DFT results

AlYO3 [No. 155], uniaxially strained by -1% along [0001] by GGA-PBEsol → lowest optical-branch frequency at the BZ center (negative for an imaginary mode) 121.9 cm⁻¹, ε∞ (isotropic average) 3.978, isotropically averaged refractive index n(λ → ∞) 1.994, Δn (ne − no) -0.086 [measured: unstrained AlYO3 (Pnma): refractive index 1.938 (at 589 nm), size of the birefringence 0.017 (single crystal, at 589 nm); unstrained AlYO3 (orthorhombic distorted perovskite (Pbnm), Pnma): electronic permittivity 3.677 (single crystal, along a, 300 K, spectroscopic ellipsometry)]
CdMgTe2 [P3m1] by PET-OMat-S (machine-learned potential) → lowest optical-branch frequency at the BZ center (negative for an imaginary mode) 34.21 cm⁻¹
TiHfScNaO6 [No. 216] by MACE-MPA-0 (machine-learned potential) → lowest optical-branch frequency at the BZ center (negative for an imaginary mode) -330.4 cm⁻¹
3C-SiC [F-43m], +3% biaxial strain in the (001) plane by non-SCC DFTB (tight binding) → lowest optical-branch frequency at the BZ center (negative for an imaginary mode) 560.0 cm⁻¹
ordered CaZr0.5Hf0.5O3 [No. 123] by GGA-PBE → lowest optical-branch frequency at the BZ center (negative for an imaginary mode) -222.5 cm⁻¹, ε∞ (isotropic average) 4.532, isotropically averaged refractive index n(λ → ∞) 2.129, Δn (ne − no) 0.001
Sn [P63/mmc] by SevenNet-0 (machine-learned potential) → lowest optical-branch frequency at the BZ center (negative for an imaginary mode) 26.75 cm⁻¹
ordered Ga0.125Al0.875P [No. 6], +2% strain along the [010] axis, no transverse cell relaxation by r²SCAN → lowest optical-branch frequency at the BZ center (negative for an imaginary mode) 102.3 cm⁻¹, ε∞ (isotropic average) 7.638, isotropically averaged refractive index n(λ → ∞) 2.764
CdBaOS [No. 160] by SevenNet-l3i5+D3(BJ) (machine-learned potential) → lowest optical-branch frequency at the BZ center (negative for an imaginary mode) 30.82 cm⁻¹
cubic CaF2, +1% biaxial strain parallel to (111) by DFT-LDA → lowest optical-branch frequency at the BZ center (negative for an imaginary mode) 263.9 cm⁻¹, ε∞ (isotropic average) 2.363 [measured: unstrained CaF2 (fluorite, Fm-3m): electronic permittivity 2.05 (300 K, FT-IR reflectivity and transmittance with Lorentz fit)]
Pt2Pd2Fe3Mn [No. 99] by PET-OMat-S (machine-learned potential) → lowest optical-branch frequency at the BZ center (negative for an imaginary mode) 56.33 cm⁻¹
TlSr [No. 221], +2.4% biaxial strain parallel to (001) by PW91 → lowest optical-branch frequency at the BZ center (negative for an imaginary mode) 81.04 cm⁻¹
ordered Na0.5Li0.5S [No. 194] by GGA-PBE → lowest optical-branch frequency at the BZ center (negative for an imaginary mode) -54.08 cm⁻¹
SnSiO4 [Cmmm] by PET-OMat-S (machine-learned potential) → lowest optical-branch frequency at the BZ center (negative for an imaginary mode) 118.4 cm⁻¹
ordered In0.25Ga0.75Te0.5Se0.5 [No. 156] by PET-OMat-S+D3(BJ) (machine-learned potential) → lowest optical-branch frequency at the BZ center (negative for an imaginary mode) 18.12 cm⁻¹
SnCdLi2 [No. 225] by GGA-PBE → lowest optical-branch frequency at the BZ center (negative for an imaginary mode) 85.36 cm⁻¹
ordered Mg0.5Cd0.25Zn0.25O [No. 123], (100) in-plane biaxial strain of -1.5%, no out-of-plane cell relaxation by GGA-PBE → lowest optical-branch frequency at the BZ center (negative for an imaginary mode) 113.5 cm⁻¹